tetragonal NaBaFe<sub>2</sub>O<sub>6</sub> (#123), transition: Curie
functional: PBE force theorem
Curie–Weiss temperature from the magnetic force theorem: 316 K

rhombohedral BaSrS<sub>2</sub> (#166)
functional: r2SCAN meta-GGA
formation energy per atom: -2.43 eV/atom

trigonal V<sub>6</sub>Ir<sub>6</sub>Be<sub>2</sub>Ge<sub>5</sub> (#156), NSP calculation
functional: r2SCAN meta-GGA
formation energy per atom: -0.51 eV/atom

CrVO4-type InPO<sub>4</sub> (#63)
functional: r2SCAN meta-GGA
ρ: 4.78 g/cm3
cohesive energy E<sub>c</sub>: 5.11 eV/atom
measured: density = 4.9 g/cm³ (orthorhombic, 298 K)

antifluorite Na<sub>2</sub>Se
functional: r2SCAN+rVV10, under hydrostatic pressure
bulk modulus from hydrostatic compression: 27 GPa

orthorhombic BiSbSe<sub>3</sub> (#62)
functional: r2SCAN+rVV10
cell volume per atom: 28.0 Å³ per atom

scheelite-type DyNbO<sub>4</sub>
functional: r2SCAN meta-GGA
cell volume per atom: 12.3 Å³ per atom

monoclinic Cs<sub>2</sub>PtP<sub>2</sub> (#12)
functional: r2SCAN meta-GGA
cell volume per atom: 35.3 Å³ per atom

rhombohedral SrAcAsTe (#160)
functional: r2SCAN meta-GGA
cell volume per atom: 35.6 Å³ per atom

monoclinic Sr<sub>2</sub>NiTeO<sub>6</sub> (#14)
functional: HSE06 hybrid DFT
theoretical energy band gap: 3.73 eV
measured: Sr2NiTeO6 (C2/m): band gap = 3.71 eV (powder, 298 K, diffuse reflectance)

tetragonal GdPt<sub>2</sub>Si<sub>2</sub> (#129)
functional: DFT (PBE)
ρ: 11.38 g/cm3
formation energy with respect to competing phases: -83 meV per atom
cohesive energy E<sub>c</sub>: 5.87 eV/atom
N(E<sub>F</sub>): 0.54 per eV per atom

trigonal SrEuSe<sub>2</sub> (#164)
functional: r2SCAN meta-GGA
cell volume per atom: 30.4 Å³ per atom

PbNbS3 (Pc)
functional: DFT (PBEsol)
relative contribution of sulfur p orbitals to the density of states at the Fermi energy: 47 %

tetragonal RbMn<sub>2</sub>CuP<sub>2</sub> (#139)
functional: r2SCAN meta-GGA
cell volume per atom: 21.2 Å³ per atom

LiGaO2 (Pna21)
functional: evGW0 from PBE
E<sub>g</sub>^dir (evGW₀): 6.21 eV
measured: band gap = 5.6 eV (powder, optical band gap)

monoclinic NaCu<sub>3</sub>S<sub>2</sub> (#12)
functional: r2SCAN+rVV10
formation energy per atom: -0.50 eV/atom

monoclinic TiV<sub>2</sub>O<sub>7</sub> (#11)
functional: r2SCAN+rVV10
formation energy per atom: -2.69 eV/atom

orthorhombic CaSO<sub>4</sub> (#42)
functional: HSE06 hybrid DFT
theoretical energy band gap: 8.01 eV

monoclinic Pb<sub>3</sub>V<sub>2</sub>O<sub>8</sub> (#5)
functional: DFT (PBE)
ρ: 6.65 g/cm3
formation energy with respect to competing phases: -22 meV per atom
cohesive energy E<sub>c</sub>: 5.34 eV/atom

monoclinic CaCd<sub>2</sub>AsP (#10)
functional: HSEsol
theoretical energy band gap: 1.27 eV

RbK3O2 (P42/mcm)
functional: DD-r2SCANH with spin-orbit coupling
bandgap difference (lowest direct − fundamental, DD-r2SCANH): 0.00 eV

epsilon-Cu3Sb (Pmmn)
functional: the RPA on formation and cohesion (on PBEsol's orbitals)
cohesive energy in the random-phase approximation: 3.07 eV/atom
formation energy E<sub>f</sub> at the RPA level: 0.02 eV/atom
measured: Cu3Sb (phase not stated): formation enthalpy = -2.5 kcal/mol (298 K)

InBiCs2I6 (Fm-3m)
functional: HSE06 hybrid DFT
theoretical energy band gap: 0.45 eV

YZr3C3N (P4/mmm)
functional: r2SCAN meta-GGA
cell volume per atom: 13.5 Å³ per atom

Ba2LaOsO6 (C2/m)
functional: r2SCAN meta-GGA
theoretical energy band gap: 0.92 eV

triclinic Fe<sub>3</sub>V<sub>3</sub>O<sub>10</sub> (#2)
functional: r2SCAN+U
largest atom-resolved magnetic moment: 3.98 μ_B
saturation magnetization: 0.78 T

CsCuCl3 (P6122)
functional: r2SCAN+rVV10
cell volume per atom: 26.5 Å³ per atom
measured: volume = 26.94 Å³/atom (diffraction)

MnCo2As (I-4)
functional: r2SCAN meta-GGA
theoretical energy band gap: 0.00 eV

ReOs2S4Cl3 (I4/m)
functional: DFT (PBE)
formation energy per atom: -0.54 eV/atom

orthorhombic Sc<sub>3</sub>ReC<sub>4</sub> (#71)
functional: r2SCAN meta-GGA
ρ: 6.59 g/cm3
cohesive energy E<sub>c</sub>: 6.79 eV/atom
N(E<sub>F</sub>): 0.17 per eV per atom

tetragonal MnFe<sub>2</sub>B (#82)
functional: r2SCAN meta-GGA
magnetic moment per atom: 1.92 μ_B/atom

Cu3Au-type TiZn<sub>3</sub>
functional: DFT (PBE)
magnetic moment per atom: 0.00 μ_B/atom